Calculated properties

| Compound | Symmetry | System | Method | Remark | Highest phonon wavenumber at q = 0 (without LO–TO splitting) [1/cm] | lab value |
|---|---|---|---|---|---|---|
| ordered Ba$_{0.5}$Sr$_{0.5}$ZrO$_3$ | Fm-3m | - | MACE-MPA-0+D3(BJ) (machine-learned potential) | without LO-TO splitting | 801 | - |
| ordered CdS$_{0.25}$Se$_{0.25}$Te$_{0.5}$ | Pm | +3% (001) biaxial strain | Stillinger-Weber (force field) | without LO-TO splitting | 332 | - |
| CuNi$_3$Ag$_2$Sn$_2$ | Pmm2 | - | SevenNet-l3i5 (machine-learned potential) | without LO-TO splitting | 216 | - |
| PbSnTe2 | Pmm2 | - | CHGNet 0.3.0 (machine-learned potential) | without LO-TO splitting | 66 | Pb0.5Sn0.5Te (alloy, cubic rocksalt, Fm-3m): highest zone-centre phonon 29.04 cm⁻¹ (5 K, inelastic neutron scattering) |